First-principles data

We ran DFT-r2SCAN on tetragonal ScMgCd14 in P4/mmm, no. 123 and found that its formation energy per atom is -0.06 eV per atom.

When the (001) surface of Ga2SiTe in P-4m2 is calculated with r²SCAN+rVV10, the surface energy per unit area is 0.79 J/m².

When Ca3Ga2Si3O12 in Ia-3d is calculated with DFT-r2SCAN, the D_calc is 4.14 g/cm³, the decomposition energy (negative if stable) is -17 meV per atom and the atomisation energy per atom is 6.00 eV per atom.

When orthorhombic PrInO3 in Pnma, no. 62 is calculated with DFT-HSE06 (remark: 4f levels left out), the computed band gap Eg is 4.21 eV.

We ran DFT-r2SCAN on hexagonal NdCuIn in P-62m, no. 189 and found that its atomic volume is 22.5 Å3/atom.

We ran r²SCAN+U+rVV10 on pseudobrookite Fe2TiO5 and found that its atomic volume is 11.4 Å3/atom. In experiments on it, the volume is 11.32 Å³/atom (diffraction).

We ran evGW0 from r²SCAN on orthorhombic SrAg2SnS4 in I222, no. 23 and found that its minimum direct band gap (evGW0) is 2.21 eV.

We ran DFT-r2SCAN on a neutral N vacancy in Zr3N2 in R-3m (N-rich) and found that its defect formation energy is 3.85 eV.

When Ag2Al2Se3S in C2 is calculated with DFT-HSE06, the computed direct gap Eg^dir is 2.50 eV and the computed band gap in the presence of spin-orbit coupling is 2.47 eV.

We ran r²SCAN+rVV10 on CrTiTe4 in C2/m and found that its sliding barrier ΔE_slide is 3.32 meV/Å^2 and its sliding barrier ΔE_slide (larger value if there are two inequivalent gaps) is 3.32 meV/Å^2.

We ran DFT-r2SCAN on hexagonal Re3Pd(0001) in P6_3/mmc, no. 194 and found that its surface energy per unit area is 2.79 J/m².

When rhombohedral Cs4PbCl6 in R-3c, no. 167 is calculated with r²SCAN+rVV10, the bulk modulus is 16 GPa. In experiments on Cs4PbCl6 (R-3c), the bulk modulus is 13.2 GPa (trigonal phase I, single crystal, 300 K, high-pressure single-crystal X-ray diffraction).

We ran DFT-r2SCAN on tetragonal La2ZnSb4 in P-4m2, no. 115 and found that its magnetic moment is 0.00 μB/atom.

When monoclinic MnRuSb6 in C2/m, no. 12 is calculated with DFT-r2SCAN, the atomic volume is 26.1 Å3/atom.

When Bi3InSi6O18 in P3 is calculated with DD-RSH-CAM with spin-orbit coupling, the computed energy by which the lowest direct gap exceeds the band gap with the DD-RSH-CAM functional is 0.02 eV.

We ran DFT-r2SCAN on tetragonal Ti2Mo3Si3(321) in I4/m, no. 87 and found that its surface energy per unit area is 2.50 J/m².